Computed values

| crystal | symmetry | system | experimental value | method | remark | formation energy [eV atom⁻¹] |
|---|---|---|---|---|---|---|
| vacancy-ordered double perovskite Cs2WCl6 | Fm-3m | - | formation enthalpy -1446 kJ/mol (298 K, combustion calorimetry) | DFT (PBEsol) | doubtful: it includes the strain energy of another functional's geometry | -1.44 |
| SrBaF₂ClI | No. 6 | - | - | SevenNet-l3i5+D3(BJ) (machine-learned potential) | - | -3.25 |
| molybdenum diselenide | No. 11 | - | MoSe2 (P63/mmc): formation enthalpy -234.4 kJ/mol, or -0.8098 eV/atom (298 K, fluorine combustion calorimetry) | DFT (LDA) | doubtful: it includes the strain energy of another functional's geometry | -0.60 |
| C₂As₂Te | No. 164 | - | - | r2SCAN+D3(BJ) | - | 0.82 |
| ordered Ta₀.₅Nb₀.₅As₀.₅P₀.₅ | No. 44 | - | - | PET-OMat-S (machine-learned potential) | - | -0.77 |
| Si₂CGe | No. 160 | - | - | optB86b-vdW | doubtful: it includes the strain energy of another functional's geometry | 0.36 |
| PtBaSi₃ | No. 107 | - | - | MACE-MPA-0 (machine-learned potential) | - | -0.60 |
| SnVS₄ | No. 10 | isolated sheet, layer count 1 | - | PBE+D3(BJ) | - | -0.54 |
| ordered Hf₀.₇₅Zr₀.₂₅TeS₀.₂₅Se₀.₇₅ | No. 8 | - | - | MACE-MPA-0 (machine-learned potential) | doubtful: it includes the strain energy of another functional's geometry | -1.11 |
| Ta2VC3 | P-3m1 | - | - | PET-OMat-S (machine-learned potential) | - | -0.56 |
| CdSnSeTe | No. 160 | - | - | PET-OMat-S (machine-learned potential) | - | -0.37 |
| Ni₄RhCoMg₂C₂ | No. 139 | - | - | PET-OMat-S (machine-learned potential) | - | -0.18 |
| orthorhombic platinum monogermanide | - | - | formation enthalpy -91 kJ/mol (by direct synthesis calorimetry) | DFT (PBEsol) | - | -0.51 |
| wurtzite gallium nitride | No. 186 | - | formation enthalpy -160 kJ/mol | DFT (LDA) | doubtful: it includes the strain energy of another functional's geometry | -0.71 |
| Ga₅InAs₂PSb₃ | No. 8 | - | - | DFT (PBE) | - | -0.22 |
| SnPb₄Se₅ | No. 139 | - | - | PET-MAD-S 1.6 (machine-learned potential) | - | -0.63 |